Formula & Space group & System & Functional & Remark & Result & experiment \\
\hline
Ge$_{2}$Ga$_{2}$Te$_{5}$ & P$\bar{3}$m1 & - & rSCAN & - & electronic density of states near the Fermi level (within about 0.2 eV) 0.337 states/eV per atom & - \\
Ga3AlAs4 & Amm2 & +6.75% shear strain between [100] and [010] & GFN1-xTB (tight binding) & - & E$_{strained}$ − E$_{unstrained}$ 6.760 meV atom⁻¹; σ$_{shear}$ 1.357 GPa & - \\
SnGeSiN$_{4}$ & Pm & -2% biaxial strain in the (001) plane & GGA-PBE & - & mean in-plane stress σ$_{∥}$ (positive = tensile) -5.891 GPa & - \\
CoAgAl$_{2}$ & P4/mmm & spins ferromagnetic & GGA-PBEsol & - & V/N 14 A^3/atom & - \\
HfZrV2S8 & P2/m & spins alternating (001) planes & PBE+D3(BJ) & - & electronic density of states near the Fermi level (within about 0.4 eV) 0.508 states/eV per atom; maximum atom-resolved spin moment 1.007 Bohr magnetons; total energy referenced to the ferromagnetically initialised calculation 13.39 meV per V atom & - \\
gamma-TiH & P4$_{2}$/mmc & - & rev-vdW-DF2 & - & E$_{form}$ -0.4 eV per atom & - \\
Ga$_{3}$Al$_{3}$As$_{5}$Sb & Cm & -1% biaxial strain in the (001) plane & r²SCAN & - & electron effective mass 0.12 m_0 & - \\
alpha-Ta2C & P-3m1 & -1% biaxial strain in the (0001) plane & PET-OMat-S (machine-learned potential) & - & E$_{strained}$ − E$_{unstrained}$ 4.115 meV atom⁻¹; mean in-plane stress σ$_{∥}$ (positive = tensile) -4.830 GPa & - \\
TiRuO$_{4}$ & P$\bar{4}$2$_{1}$m & - & DFT-LDA & - & calculated band-gap energy 0.0 eV & - \\
Ag2Cd & I4/mmm & +1.5% biaxial strain in the (001) plane, other dimensions held & PET-OMAD-S (machine-learned potential) & - & E$_{strained}$ − E$_{unstrained}$ 4.464 meV atom⁻¹; mean in-plane stress σ$_{∥}$ (positive = tensile) 2.599 GPa & - \\
TiAl & Pmm2 & - & GGA-PBE & - & electronic density of states near the Fermi level (within about 0.4 eV) 1.081 states/eV per atom; energy per atom referenced to the Pmmm atomic arrangement -32.47 meV atom⁻¹ & - \\
La$_{2}$VCrO$_{6}$ & P4/mmm & - & TPSS & - & electronic density of states near the Fermi level (within about 0.2 eV) 0.289 states/eV per atom; spin polarisation in the vicinity of the Fermi level 71.99 %; maximum atom-resolved spin moment 2.644 Bohr magnetons & - \\
body-centered cubic Ag & - & - & r²SCAN & - & V/N 17 A^3/atom & Ag (Fm-3m): volume 17.05 Å³/atom (293 K, diffraction) \\
SrZn$_{2}$Sb$_{2}$ & P$\bar{3}$m1 & +1.5% uniaxial strain along [11-20] & r²SCAN & - & average strain perpendicular to the loading direction -0.350 % & - \\
MgCuPCl & Pmm2 & at 1.5 GPa & r²SCAN & - & calculated band-gap energy 0.0 eV & - \\
beta-MoSi$_{2}$ & P6$_{2}$22 & - & PBE+D2 & - & V/N 13 A^3/atom & MoSi2 (I4/mmm): volume 13.42 Å³/atom (diffraction) \\
rhombohedral FeSc2NaO6 & R-3 & - & PBE0 & - & maximum atom-resolved spin moment 2.686 Bohr magnetons & - \\
Ca3Ga8 & Immm & -1% biaxial strain in the (001) plane & GGA-PBEsol & - & electronic density of states near the Fermi level (within about 0.4 eV) 0.348 states/eV per atom; E$_{strained}$ − E$_{unstrained}$ 1.602 meV atom⁻¹; mean in-plane stress σ$_{∥}$ (positive = tensile) -1.298 GPa & - \\
Zr$_{2}$GeSiO$_{8}$ & Cmm2 & - & GGA-PBE & - & density 5.213 g/cc; mean distance to the closest neighbouring atom 1.890 Å; length of lattice vector a 6.507 Å; lattice parameter b 6.558 Å; c-axis length 6.138 Å; average distance from the Zr site to its 6 nearest neighbors 2.099 Å & - \\
Mo$_{2}$S$_{3}$Se & - & atomically thin sheet, -0.5% biaxial strain in its plane & revPBE & doubtful & E$_{vac}$ − E$_{CBM}$ 3.6 eV & - \\
t-ZrO$_{2}$ & - & -0.5% uniaxial strain along [001] & GGA-PBE & - & electron effective mass 0.80 m_0 & - \\
Co$_{3}$AlB & Pm$\bar{3}$m & - & DFT-LDA & - & magnetic moment 0.0 μB per atom & - \\
hexagonal-diamond Ge & P6$_{3}$/mmc & +0.75% biaxial strain in the (0001) plane & r²SCAN & - & E$_{strained}$ − E$_{unstrained}$ 1.453 meV atom⁻¹; mean in-plane stress σ$_{∥}$ (positive = tensile) 1.292 GPa & - \\
Nb2Mo2Se5Te3 & Pm & +1.6% uniaxial strain along [001], other dimensions held & DFT-LDA & - & electronic density of states near the Fermi level (within about 0.4 eV) 0.448 states/eV per atom & - \\